orthorhombic Mo$_{2}$GeSi$_{3}$ (Amm2); SevenNet-0 (machine-learned potential); bulk modulus B$_{0}$ 194 GPa
tetragonal CaNbO$_{2}$S (P4/mmm), lattice fixed to that of SrNbO$_{2}$S; PW91; N(E) within ~0.2 eV of E$_{F}$ 0.269 states/eV per atom
hexagonal calcium vanadium cobalt boride (CaVCo$_{3}$B) (P6/mmm); GGA-PBE; net spin moment 0.00 μ_B/atom
cubic intermetallic SnBi (Fm$\bar{3}$m); optB86b-vdW; calculated band-gap energy 0.00 eV
Sc2InGaO6 (P-3m1), +1.5% uniaxial strain along [0001], other dimensions held; GGA-PBE; lowest zone-center optical phonon frequency (negative if imaginary) 56.03 1/cm; relative permittivity ε$_{r}$ (electronic contribution, averaged over directions) 4.814; orientationally averaged refractive index in the long-wavelength limit 2.194
trigonal tantalum niobium nitride (TaNbN) (P3m1), ε_[0001] = +1%, uniaxial; GGA-PBEsol; N(E) within ~0.2 eV of E$_{F}$ 0.386 states/eV per atom; Fermi-surface average of v$_{F}$ 6.372 10⁵ m/s; energy difference ΔE with respect to the unstrained lattice 1.175 meV atom⁻¹; uniaxial stress (tension positive) 3.138 GPa
cubic zinc cobalt carbide (ZnCo$_{3}$C) (Pm$\bar{3}$m), in the ferromagnetic phase; AM05; calculated band-gap energy 0.00 eV
LiInTe2 (P3m1), +0.75% biaxial strain in the (0001) plane; GGA-PBEsol (remark: without LO-TO splitting); highest phonon wavenumber at q = 0 (without LO–TO splitting) 364 1/cm
tetragonal magnesium oxide (MgO) (P4$_{2}$/mnm); PET-OMat-S (machine-learned potential) (remark: without LO-TO splitting); highest phonon wavenumber at q = 0 (without LO–TO splitting) 596 1/cm; vs observed: MgO (rocksalt, Fm-3m): highest zone-centre phonon = 396.5 cm⁻¹ (single crystal, 295 K, infrared reflectance)
orthorhombic GaB$_{3}$N$_{2}$P$_{2}$ (Amm2), pressurized to 1.5 GPa; GGA-PBEsol; calculated band-gap energy 0.00 eV
rhombohedral lead bismuth tin oxide (PbBi$_{2}$SnO$_{6}$) (R32), pressurized to 6 GPa; r²SCAN; a-axis length 6.067 Å; length of lattice vector c 14.79 Å; density ρ 8.877 g/cm³; avg. NN distance r$_{NN}$ 2.120 Å; average of the 3 shortest interatomic distances from the Sn site 1.927 Å
L12 AuCu3 (Pm-3m), at 12 GPa; GGA-PBE; N(E) within ~0.2 eV of E$_{F}$ 0.236 states/eV per atom
orthorhombic intermetallic MnFe$_{3}$ (Pmm2), +0.8% isotropic strain within the (010) plane; GGA-PBEsol; volume 10.0 Å3/atom
T′-La$_{2}$CuO$_{4}$, ε_[100] = +1%, uniaxial; PBE+D3; energy difference ΔE with respect to the unstrained lattice 0.652 meV atom⁻¹; uniaxial stress (tension positive) 1.430 GPa
rhombohedral SnGeTe$_{2}$ (R$\bar{3}$m); GGA-PBEsol; volume 28.2 Å3/atom
monoclinic In$_{4}$Al$_{2}$P$_{3}$N$_{3}$ (Cm); r²SCAN (remark: doubtful: it includes the strain energy of another functional's geometry); formation enthalpy -0.32 eV per atom